Formula	Space group	System	measured	Method	Remark	Calculated bandgap [eV]
MnNa<sub>2</sub>Ge<sub>2</sub>Se<sub>6</sub>	I4/mcm	structure from r2SCAN with the rVV10 vdW correction	optical gap = 1.93 eV (an indirect gap, at an unstated temperature, by UV-vis-NIR spectroscopy)	hybrid DFT (HSE06)	-	2.35
δ-Y<sub>2</sub>S<sub>3</sub>	P2<sub>1</sub>/m	with r2SCAN cell and atomic positions	band gap = 2.58 eV (monoclinic)	hybrid DFT (HSE06)	-	2.39
MnPSe<sub>3</sub>	R-3	structure from r2SCAN with the rVV10 vdW correction	optical gap = 2.5 eV	CAM-B3LYP	-	5.23
monoclinic Cu<sub>2</sub>GeS<sub>3</sub>	-	with r2SCAN cell and atomic positions	band gap = 1.65 eV (powder, 295 K, quantum-efficiency edge)	mBJ	-	0.71
Li<sub>2</sub>SO<sub>4</sub>·H<sub>2</sub>O	P2<sub>1</sub>	with r2SCAN cell and atomic positions	-	hybrid DFT (HSE06)	-	7.70
Rb<sub>4</sub>GeP<sub>4</sub>S<sub>12</sub>	C2/c	structure from r2SCAN with the rVV10 vdW correction	Rb4GeP4S12 (monoclinic): band gap = 3.0 eV	PBE0	-	3.88
Cs2SnI6	Fm-3m	on the r2SCAN+rVV10 structure	-	DD-RSH-CAM	without spin–orbit coupling, which may invert its bands	1.52
Ba3Ta2Se9	P21/c	-	band gap = 1.6 eV (monoclinic Ba3TM2Se9 type, powder, 298 K, UV-vis diffuse reflectance)	r2SCAN0	-	2.80
HfPbO<sub>3</sub>	Pbam	-	band gap = 3.4 eV (perovskite, optical measurement)	r2SCAN+rVV10, corrected for spin-orbit coupling	-	2.82
ZnGdCsTe<sub>3</sub>	Cmcm	-	band gap = 2.13 eV (single crystal, single-crystal optical absorption)	DFT (LDA)	-	0.90
In<sub>4</sub>Te<sub>3</sub>	Pnnm	-	band gap = 0.48 eV	r2SCAN+rVV10	-	0.33
phenakite-type BeLi<sub>2</sub>F<sub>4</sub>	-	-	-	SCAN	-	8.52
Sr<sub>4</sub>V<sub>2</sub>O<sub>21</sub>Se<sub>6</sub>	Fdd2	with r2SCAN cell and atomic positions	band gap = 2.66 eV (powder, UV-vis diffuse reflectance)	HISS	-	4.76
cubic WAg<sub>2</sub>O<sub>4</sub>	-	with r2SCAN cell and atomic positions	band gap = 3.21 eV (powder, diffuse reflectance)	DD-RSH-CAM with spin-orbit coupling	-	4.54
double perovskite TaYBa<sub>2</sub>O<sub>6</sub>	Fm-3m	-	band gap = 4.6 eV (powder, diffuse reflectance)	PBE0	-	5.75
Ba<sub>2</sub>B<sub>10</sub>O<sub>17</sub>	P-1	with r2SCAN cell and atomic positions	-	G0W0 from PBE	-	8.77
Ag<sub>2</sub>GeS<sub>3</sub>	Cmc2<sub>1</sub>	-	band gap = 2.04 eV (powder, UV-vis diffuse reflectance)	r2SCAN0	-	2.73
SnP<sub>2</sub>S<sub>6</sub>	R3	-	band gap = 2.3 eV (layered rhombohedral R3, single crystal, UV-Vis-NIR transmission)	HSE06+D3	-	2.30
chalcopyrite CuInS2	I-42d	-	band gap = 1.5 eV (chalcopyrite, 298 K)	r2SCAN+D4	-	0.40
orthorhombic perovskite ScLaO<sub>3</sub>	-	with r2SCAN cell and atomic positions	band gap = 6.0 eV (onset of optical conductivity)	G0W0 from r2SCAN, plus r2SCAN's shift by spin-orbit coupling	-	6.97
tetragonal ZrO<sub>2</sub>	-	-	band gap = 5.8 eV (tetragonal)	hybrid DFT (HSE06)	-	5.74
CaSnO3	Pnma	-	band gap = 4.4 eV (powder, diffuse reflectance)	r2SCANh	-	4.18
rock-salt SnTe	Fm-3m	on the r2SCAN structure	band gap = 0.18 eV (NaCl type, 300 K)	r2SCAN0	-	0.84
AgCs<sub>2</sub>SbCl<sub>6</sub> double perovskite	Fm-3m	-	-	HSE06+D3	-	2.16